DFT results

Experimentally, NaNO2 (Imm2) has a highest zone-centre phonon of 1327 cm⁻¹ (powder, Raman). PET-MAD-S 1.6 (machine-learned potential) gives ferroelectric sodium nitrite (remark: without LO-TO splitting) an ω_max(Γ) of 1329 1/cm.
vdW-DF-C09 gives Ruddlesden-Popper Ba2PbO4 (space group I4/mmm) (at 20 GPa) (remark: without LO-TO splitting) an ω_max(Γ) of 793 1/cm.
r²SCAN predicts that monoclinic chromous fluoride (CrF2) (space group P21/c, no. 14) (+0.75% axial strain in the [100] direction) has an electron effective mass m* of 2.46 m_0.
PBEsol+D3(BJ) gives In2GaAlS6 (space group P-6m2) an electron effective mass m* of 0.09 m_0.
rev-vdW-DF2 predicts that trigonal PdReTe4 (space group P-3m1, no. 164) has an average volume per atom of 25 Å³ per atom.
PBE predicts that orthorhombic NiGe (space group Pnma) (+1.6% biaxial strain in the (001) plane, other dimensions held) has a density of states within about 0.2 eV of the Fermi energy of 0.296 states/eV per atom, a ΔE vs. the undeformed cell of 6.443 meV/atom and an average of the two in-plane principal stresses (tension taken as positive) of 4.810 GPa.
PBEsol predicts that a 2D sheet of HfSnSe2Te2 has a density of states within about 0.2 eV of the Fermi energy of 0.262 states/eV per atom.
PBEsol predicts that orthorhombic AuCuSn2 (space group Pnnm, no. 58) (+2% axial strain in the [010] direction) has a calculated bandgap energy of 0.0 eV.
LDA (VWN) gives orthorhombic TiCoNi2Si8 (space group Cmmm, no. 65) a density of states within about 0.4 eV of the Fermi energy of 0.383 states/eV per atom.
r²SCAN predicts that Ga5AlAs6 (space group Cm) has a unit cell dimension a of 14.88 Å, a cell length b of 3.998 Å, a cell parameter along the c axis of 9.554 Å, a mass density of 5.014 g/cm³, an avg. NN distance rNN of 2.451 Å and a lattice angle β of the conventional cell of 105.9 °.
PBE predicts that orthorhombic Ca2Cd2SbAsI2 (space group Fmm2, no. 42) ([001]–[100] shear strain: +3.6%) has an avg. NN distance rNN of 2.797 Å, a min. As–1NN distance of 2.567 Å and a d_max from As to its first coordination shell of 2.863 Å.
PBEsol gives rhombohedral CuCdSn2O6 (space group R3, no. 146) (remark: doubtful: the run may have ended in a false, metastable or unconverged electronic or spin state) a density of states within about 0.2 eV of the Fermi energy of 0.638 states/eV per atom and a largest atomic spin magnetic moment of 0.000 μB.